First-principles data

Mo3TaZr2 in P2/m by DFT (PBEsol) → cell volume per atom 17.4 Å³/atom
K2Li2Se4Ti in C2/m by r2SCAN meta-GGA → cell volume per atom 23.2 Å³/atom
GeMoNi in Pnma by r2SCAN meta-GGA → cell volume per atom 13.4 Å³/atom
1T-hafnium disulphide in P-3m1 by rev-vdW-DF2 → cell volume per atom 22.0 Å³/atom
δ-AuSn, +2.4% biaxial strain parallel to (0001) by HSE06 hybrid DFT → cell volume per atom 23.7 Å³/atom; vs experiment: unstrained AuSn (P63/mmc): volume = 22.35 Å³/atom (diffraction)
Ag2Au4Y in I4/mmm by DFT-LDA → cell volume per atom 18.3 Å³/atom
Hg5SSeTe3 in R3m, +1% [0001] uniaxial strain by r2SCAN meta-GGA → cell volume per atom 32.5 Å³/atom
Mg4P6As12S in I-43m by MS1 → cell volume per atom 26.1 Å³/atom
sodium metagallate in I-42d by r2SCAN meta-GGA → cell volume per atom 12.9 Å³/atom; vs experiment: NaGaO2 (Pna21): volume = 13.12 Å³/atom (diffraction)
GeIrMoSi in P4mm by r2SCAN+SOC → cell volume per atom 14.0 Å³/atom
P3SiZr2 in P-4m2 by DFT (PBEsol) → cell volume per atom 16.3 Å³/atom
FeNiTi4 in P4/mmm by HSE12 → cell volume per atom 14.1 Å³/atom
Al3As3InN in P3m1 by r2SCAN meta-GGA → cell volume per atom 20.9 Å³/atom
BaIn2S2Se2 in Cccm by MACE-MPA-0 (machine-learned potential) → cell volume per atom 31.1 Å³/atom
chi-Co3W, -2% biaxial strain parallel to (0001) by HSE06 hybrid DFT (remark: doubtful) → cell volume per atom 11.2 Å³/atom; vs experiment: unstrained Co3W (P63/mmc): volume = 11.69 Å³/atom (diffraction)
ScAuGe in P63mc, +1% uniaxial strain along [11-20] by rev-vdW-DF2 → cell volume per atom 18.8 Å³/atom; vs experiment: unstrained ScAuGe (P63mc): volume = 18.34 Å³/atom (diffraction)
ZnTl2SnSb4 in I-42m by DFT (PBEsol) → cell volume per atom 33.8 Å³/atom
CaIO6Rh in P312 by LAK → cell volume per atom 13.1 Å³/atom
MnO6PdSr4 in C2/m by DFT (PBEsol) → cell volume per atom 14.5 Å³/atom
BiFeLa3 in R3m, +1% biaxial strain parallel to (0001) by HSE06 hybrid DFT → cell volume per atom 29.6 Å³/atom
AgBa2CCo in P4/mmm by vdW-DF2 → cell volume per atom 27.1 Å³/atom
silicon dioxide in I-42d by SCAN+rVV10 → cell volume per atom 14.6 Å³/atom; vs experiment: SiO2 (P3221): volume = 12.55 Å³/atom (diffraction)
AuGaZr2 in Cmmm by PET-OMat-S (machine-learned potential) → cell volume per atom 19.4 Å³/atom
B6Hf2Ti in P6/mmm by DFT (PBEsol) → cell volume per atom 9.3 Å³/atom
Ni2Si2Ta in I4/mmm by r2SCAN+rVV10 → cell volume per atom 12.6 Å³/atom
Al2Sc2Zr in I4/mmm by DFT (PBEsol) → cell volume per atom 20.0 Å³/atom
BIn3N3P in P3m1, +1% biaxial strain parallel to (11-20) by r2SCAN+SOC → cell volume per atom 15.0 Å³/atom
Rb3MoO3F3 in R3 by DFT (PBEsol) → cell volume per atom 18.8 Å³/atom
Ag2GeSSe2 in Imm2 by HSEsol → cell volume per atom 23.5 Å³/atom
Au2CdS4Si in I-42m by HSE06 hybrid DFT → cell volume per atom 22.0 Å³/atom
AlO2SSb in P4mm by MACE-MPA-0 (machine-learned potential) → cell volume per atom 14.8 Å³/atom
SSeZn2 in P3m1, -0.5% biaxial strain parallel to (0001) by OFR2 → cell volume per atom 20.7 Å³/atom